{"compound": "CoTi3V4S14", "space_group": "P3", "system": "(0001) surface", "method": "r2SCAN", "remark": "on the S side of (0001), next to S", "r2SCAN H2(g) dissociative chemisorption barrier [eV]": 1.21, "r2SCAN transition-state energy for H2 dissociation [eV]": 1.21, "r2SCAN dissociative adsorption energy of H2 (adjacent fragments) [eV]": -0.31}
{"compound": "monoclinic Ba2 K2 O6", "space_group": "#12", "method": "HSEsol", "atomic volume [A^3/atom]": 16.8}
{"compound": "orthorhombic Ac1 S3 Se1 Y2", "space_group": "#63", "method": "r2SCAN", "atomic volume [A^3/atom]": 25.5}
{"compound": "orthorhombic C1 Mo1 N3 Si2(100) surface", "space_group": "#62", "method": "r2SCAN", "specific surface energy [J/m²]": 0.06}
{"compound": "monoclinic Al2 Cu2 Hg1 Te10 Zn5", "space_group": "#5", "method": "r²SCAN+rVV10", "ionisation energy of a hydrogen-like donor [meV]": 13.5, "donor Bohr radius [Å]": 47.1, "static relative permittivity εr screening a point charge": 11.3}
{"compound": "orthorhombic N8 Sc4 Ti3 W1", "space_group": "#59", "method": "r2SCAN", "G [GPa]": 196, "E-modulus [GPa]": 474}
{"compound": "orthorhombic Dy1 F2 Li1 O1", "space_group": "#63", "method": "GW (G0W0@r²SCAN)", "remark": "4f levels left out", "calculated VBM–CBM gap [eV]": 7.82}
{"compound": "orthorhombic Al1 Co4 Fe6 Mn1", "space_group": "#51", "method": "r2SCAN", "formation enthalpy [eV atom⁻¹]": -0.21}
{"compound": "orthorhombic Mn1 Nb17 O18", "space_group": "#47", "method": "r2SCAN", "atomic volume [A^3/atom]": 12.4}
{"compound": "triclinic Cs3 H6 Lu1(110) surface", "space_group": "#2", "method": "HSE06, as a correction to r²SCAN", "remark": "about 1.1 eV more on a face of like energy", "HSE06 ionisation potential (IP) for the lowest-energy facet [eV]": 4.16, "E_vac − EC (HSE06) [eV]": 0.27}
{"compound": "monoclinic Os1 P4 Si2", "space_group": "#9", "method": "an optimally tuned hybrid with spin-orbit coupling", "calculated VBM–CBM gap [eV]": 1.28}
{"compound": "cubic Ca1 In1 Ni4(100) surface", "space_group": "#216", "method": "r2SCAN", "adsorption energy of intact NH3 (r²SCAN) [eV]": -0.87}
{"compound": "monoclinic Ge1 Pt1 Sc2", "space_group": "#11", "method": "r2SCAN", "mass density [g/cc]": 7.78, "cohesion energy [eV atom⁻¹]": 5.55, "total density of states (TDOS) at EF [per eV per atom]": 0.122}
{"compound": "trigonal Be2 Mg1 O8 P2", "space_group": "#163", "method": "r2SCAN", "atomic volume [A^3/atom]": 9.9}
{"compound": "tetragonal Al1 N4 V1 Zn2", "space_group": "#82", "method": "r2SCAN", "incompressibility [GPa]": 183}
{"compound": "Pt8Cu", "space_group": "I4/mmm", "method": "r2SCAN", "incompressibility [GPa]": 262}
{"compound": "trigonal As3 Dy7 Se6", "space_group": "#162", "method": "r2SCAN", "formation enthalpy [eV atom⁻¹]": -2.05}
{"compound": "monoclinic Bi1 In1 Na2 S4", "space_group": "#13", "method": "r²SCAN+rVV10", "mass density [g/cc]": 4.67, "formation energy with respect to competing phases [meV atom⁻¹]": 11, "cohesion energy [eV atom⁻¹]": 3.47}
{"compound": "Cu3Au-type ZrIr3", "method": "r2SCAN", "mass density [g/cc]": 17.93, "formation energy with respect to competing phases [meV atom⁻¹]": -130, "cohesion energy [eV atom⁻¹]": 7.54, "total density of states (TDOS) at EF [per eV per atom]": 0.63}
{"compound": "orthorhombic Bi15 Co13 Zr15", "space_group": "#44", "method": "r2SCAN", "net magnetization [Bohr magnetons per atom]": 0.00}
{"compound": "tetragonal Ag5 Cu1", "space_group": "#123", "method": "r2SCAN", "net magnetization [Bohr magnetons per atom]": 0.00}
{"compound": "cubic As1 B2 Bi1 O6", "space_group": "#198", "method": "r2SCAN", "calculated Eg^dir [eV]": 4.44}
{"compound": "hexagonal Au2 N2 Ta3", "space_group": "#194", "method": "r2SCAN", "mass density [g/cc]": 16.64, "formation energy with respect to competing phases [meV atom⁻¹]": 159, "cohesion energy [eV atom⁻¹]": 6.43, "total density of states (TDOS) at EF [per eV per atom]": 0.48}
{"compound": "rhombohedral B1 N1", "space_group": "#160", "measured": "B1 N1 (hexagonal (layered), P63/mmc): smallest direct gap = 6.42 eV (film, 300 K, photocurrent excitation spectroscopy)", "method": "HSE06", "calculated Eg^dir [eV]": 8.98}
{"compound": "trigonal Cs1 O8 P2 Ta1", "space_group": "#147", "method": "G0W0@r²SCAN", "calculated G0W0 band gap [eV]": 6.75}
{"compound": "tetragonal Ge2 In1 Sc2(110) surface", "space_group": "#127", "method": "r2SCAN", "electron work function [eV]": 3.78}
{"compound": "orthorhombic Al4 Lu1 Ni1", "space_group": "#63", "method": "r2SCAN", "incompressibility [GPa]": 105}
{"compound": "η8-Cu5Sn4", "method": "r2SCAN", "formation enthalpy [eV atom⁻¹]": 0.02}
{"compound": "tetragonal Au1 Pd2 Tl1(111) surface", "space_group": "#123", "system": "slab: large", "method": "r2SCAN", "E_ads(H) from r2SCAN [eV]": -0.50, "E_ads(S) from r2SCAN [eV]": -0.75, "r²SCAN adsorption energy difference ΔE_H* − ΔE_S* [eV]": 0.25}
{"compound": "cubic Al1 Co2 Ge1", "space_group": "#225", "method": "r2SCAN", "⟨γ⟩_Wulff [J/m²]": 1.59, "particle flatness (Wulff model)": 1, "elongation of the Wulff polyhedron": 1, "ECS sphericity": 0.90, "energy of formation for a particle 5 nanometres in size [eV atom⁻¹]": -0.114}
{"compound": "monoclinic Co2 Pt9", "space_group": "#12", "method": "r2SCAN", "formation enthalpy [eV atom⁻¹]": -0.09}
{"compound": "hexagonal B8 Hf5 Sn2", "space_group": "#187", "method": "PBEsol", "atomic volume [A^3/atom]": 12.3}